Calculated properties

According to MS2, Ga₄NPSb₂ (No. 160) has a volume per atom of 21.7 A^3/atom. According to PET-OMAD-S (machine-learned potential), SiGe (No. 187) has a volume per atom of 21.2 A^3/atom. According to PET-OMat-S (machine-learned potential), TiNiGePb (No. 31) has a volume per atom of 18.7 A^3/atom. According to PET-OMat-S (machine-learned potential), AlGaMgO₄ (No. 160) has a volume per atom of 10.6 A^3/atom. According to DFT-PBEsol, Heusler FeCo2In (Fm-3m) (at 9 GPa) has a volume per atom of 12.2 A^3/atom. In experiments on FeCo2In (Fm-3m) at ambient pressure, the volume is 11.67 Å³/atom (diffraction). At the PET-OMat-S+D3(BJ) (machine-learned potential) level, YAlGa₂N₄ (No. 82) shows a volume per atom of 12.6 A^3/atom. At the DFT (r2SCAN) level, Th₂BiN₂ (No. 139) (P = 1 GPa) shows a volume per atom of 23.1 A^3/atom. Experiment gives Th2BiN2 (I4/mmm) at ambient pressure a volume of 22.62 Å³/atom (diffraction). According to DFT-PBE, Ba2NF (P-3m1) (+3% biaxial strain in the (0001) plane) has a volume per atom of 24.3 A^3/atom. According to PET-OMat-S (machine-learned potential), tetragonal LaVO₄ ((100)-plane biaxial strain: +2%) has a volume per atom of 16.0 A^3/atom. In the lab, unstrained LaVO4 (P21/c) shows a volume of 13.91 Å³/atom (diffraction). According to MACE-MPA-0 (machine-learned potential), ZrCu₂Au (No. 225) has a volume per atom of 15.8 A^3/atom. At the DFT-PBEsol level, CrSi (No. 198) (+1% uniaxial deformation along [111]) shows a volume per atom of 11.8 A^3/atom. In the lab, unstrained CrSi (P213) shows a volume of 12.33 Å³/atom (diffraction). According to DFT-PBEsol, BiFeO₃ (No. 161) (FM spin arrangement) has a volume per atom of 11.5 A^3/atom. Experiment gives BiFeO3 (R3c) a volume of 12.36 Å³/atom (296 K, diffraction). At the DFT (r2SCAN) level, Pb2Sn2Se3S (I4/mmm) (at 1.5 GPa) shows a volume per atom of 27.0 A^3/atom. According to SevenNet-l3i5 (machine-learned potential), cubic BAs ((001)-plane biaxial strain: -0.5%) has a volume per atom of 13.9 A^3/atom. Experiment gives unstrained BAs (F-43m) a volume of 13.63 Å³/atom (diffraction). At the DFT-PBEsol level, AlGaAs₂ (No. 8) (Cm chemical order, 56% hetero-pairs) shows a volume per atom of 23.0 A^3/atom. According to DFT-PBEsol, Lu₃ZrSe₄ (No. 221) has a volume per atom of 21.0 A^3/atom.